Ir<sub>5</sub>Ge in #12 by PET-MAD-S 1.6 (machine-learned potential) → cell volume per atom 14.3 A^3/atom
V<sub>5</sub>Cr<sub>3</sub> in #123, +2% uniaxial strain along [110] by PBEsol → cell volume per atom 12.2 A^3/atom
Sc<sub>4</sub>TiMnCo<sub>6</sub> in #164 by BEEF-vdW (remark: doubtful: it includes the strain energy of another functional's geometry) → formation energy from the elements -0.31 eV atom⁻¹
B-type Sc2O3 in C2/m, at 3 GPa by r2SCAN → cell volume per atom 10.9 A^3/atom [experiment: Sc2O3 (Ia-3) at ambient pressure: volume = 11.89 Å³/atom (296 K, diffraction)]
K<sub>2</sub>Au<sub>2</sub>ZrTe<sub>4</sub> in #5 by r2SCAN → frequency of the highest optical mode at Γ in the computed cell 247.9 1/cm
Ba2LiAuIn4 in Amm2 by AM05 → density of states within about 0.2 eV of the Fermi energy 0.510 states/eV per atom
ZrSn2S2Se4 in Cm, at 4 GPa by ωB97X → calculated min. direct gap 5.647 eV
ZrSnS<sub>2</sub>Se<sub>2</sub> in #8 by r²SCAN-L (remark: doubtful: it includes the strain energy of another functional's geometry) → formation energy from the elements -0.98 eV atom⁻¹
Sc4RhPt2Ga in R-3m by MACE-MPA-0 (machine-learned potential) → C<sub>44</sub> 37.79 GPa, Poisson's ratio (Hill) 0.336, speed of sound (longitudinal, polycrystalline) 4.467 km/s, speed of sound (shear waves, polycrystal) 2.218 km/s, Debye temperature derived from elastic moduli 283.4 K
LaPd2Al2 in P4/nmm, +1.5% biaxial strain in the (001) plane, other dimensions held by PET-OMAD-S (machine-learned potential) (remark: without LO-TO splitting) → maximum zone-center phonon frequency (no LO-TO splitting) 280 1/cm
Fe3B in I-42m, +3% biaxial strain in the (001) plane by OFR2 → net spin moment 1.49 μ_B/atom
NaAu<sub>3</sub>MnTe<sub>4</sub> in #215 by rMS-RPBEl → spin polarisation of the electronic states near the Fermi level 24.09 %, largest local spin magnetic moment μ<sub>spin</sub> 3.813 μB
In<sub>2</sub>ZnN in #63, +3% uniaxial strain along [100] by r2SCAN → cell volume per atom 17.2 A^3/atom
GdCdAsO in #129, -2.4% biaxial strain in the (001) plane by r2SCAN → net spin moment 1.75 μ_B/atom
MnNi<sub>5</sub> in #44 by PET-OMat-S (machine-learned potential) (remark: not the ground state) → bulk modulus B 103 GPa
MoAlO<sub>2</sub> in #166, at 16 GPa by mBEEF → density of states within about 0.2 eV of the Fermi energy 0.228 states/eV per atom, ⟨v<sub>F</sub>⟩ 7.133 10⁵ m/s
Ba<sub>4</sub>Sr<sub>6</sub>PdAu in #47 by MACE-MPA-0 (machine-learned potential) → formation energy from the elements -0.25 eV atom⁻¹
Co3Ag3Cu in Cm by r2SCAN → formation energy from the elements 0.31 eV atom⁻¹
Mo<sub>4</sub>Mn<sub>5</sub>CrNi<sub>2</sub> in #12 by SevenNet-l3i5 (machine-learned potential) → formation energy from the elements -0.02 eV atom⁻¹
BaCu<sub>2</sub>O<sub>3</sub> in #65, -1% biaxial strain in the (001) plane by r2SCAN → density of states within about 0.2 eV of the Fermi energy 0.288 states/eV per atom, E(ε) − E(0) 3.240 meV per atom, mean in-plane stress σ<sub>∥</sub> (positive = tensile) -3.344 GPa
HgCdSeTe in #115 by LDA → formation energy from the elements -0.31 eV atom⁻¹
Sc<sub>4</sub>PdCu<sub>2</sub>Ga in #166, -1% biaxial strain in the (11-20) plane by r2SCAN → density of states within about 0.2 eV of the Fermi energy 0.666 states/eV per atom, E(ε) − E(0) 2.086 meV per atom, mean in-plane stress σ<sub>∥</sub> (positive = tensile) -1.846 GPa
EuAuP in #119 by r2SCAN → speed of sound (shear waves, polycrystal) 1.931 km/s, Debye temperature derived from elastic moduli 228.5 K
BaLaP<sub>2</sub>O<sub>8</sub> in #164 by r2SCAN → density of states within about 0.4 eV of the Fermi energy 0.805 states/eV per atom
Na3SbTe4 in Cmmm by HSE06 (remark: doubtful: it includes the strain energy of another functional's geometry) → formation energy from the elements -0.52 eV atom⁻¹
TaGe2 in Pnma, +1.5% uniaxial strain along [100], other dimensions held by PBEsol → density of states within about 0.4 eV of the Fermi energy 0.469 states/eV per atom, E(ε) − E(0) 2.967 meV per atom, uniaxial stress (tension positive) 3.924 GPa
Hg<sub>2</sub>Mg<sub>3</sub>S<sub>4</sub>Se in #160, on the lattice of Pb2Mg3S4Se by r2SCAN → calculated electronic band gap 0.54 eV
Zn2Ni12CuAg in Cmmm by PBEsol → cell volume per atom 11.1 A^3/atom
ZrTi<sub>2</sub>Pt<sub>3</sub>Si<sub>3</sub> in #156, -2% biaxial strain in the (0001) plane by HSE06 → calculated min. direct gap 2.260 eV, hole eff. mass (directional harmonic avg.) 0.609 m_e, E(ε) − E(0) 15.43 meV per atom, mean in-plane stress σ<sub>∥</sub> (positive = tensile) -7.085 GPa
ZnN<sub>2</sub>O<sub>6</sub> in #205 by PBEsol → cell volume per atom 11.7 A^3/atom
Nb<sub>15</sub>Mn in #65 by GFN1-xTB (tight binding) → cell volume per atom 18.4 A^3/atom
ZrS (zirconium monosulfide) in #129 by vdW-DF3-opt1 → density of states within about 0.2 eV of the Fermi energy 0.682 states/eV per atom, ⟨v<sub>F</sub>⟩ 4.851 10⁵ m/s